DFT-PBE gives a (010)-oriented surface of LaLuO<sub>3</sub> (#11) (5.6 Å film) an electron affinity χ of 1.33 eV.
PBE+D3(BJ) predicts that a (100)-oriented surface of Al<sub>5</sub>NP<sub>4</sub> (#44) (7.5 Å film) has a theoretical E<sub>g</sub> (direct) of 1.592 eV.
DFT-PBE gives a sheet of hexagonal GaTe (2 layers) a theoretical E<sub>g</sub> (direct) of 1.417 eV. Experiment gives GaTe (P63/mmc) a smallest direct gap of 1.45 eV (film, optical transmission).
PBE+D3(BJ) predicts that the (11-20) surface of GaAlAsSb (R3m) (8.3 Å film) has an electron affinity χ of 4.08 eV.
DFT-PBE gives Cd2TeSe (P-4m2) a volume of 33.1 Å³ per atom.
DFT-PBEsol gives a (11-20)-oriented surface of ordered Ga<sub>0.4</sub>Al<sub>0.6</sub>As<sub>0.8</sub>Sb<sub>0.2</sub> (#160) (4.1 Å film) an electron affinity χ of 3.79 eV.
DFT-r2SCAN gives TiTaSi4 (P21/m) an average distance from Ta to its 10 nearest neighbors of 2.697 angstrom.
DFT-PBE predicts that hexagonal Ag<sub>2</sub>O has a near-Fermi-level density of states (DOS, window half-width ≈ 0.4 eV) of 0.537 states/eV per atom.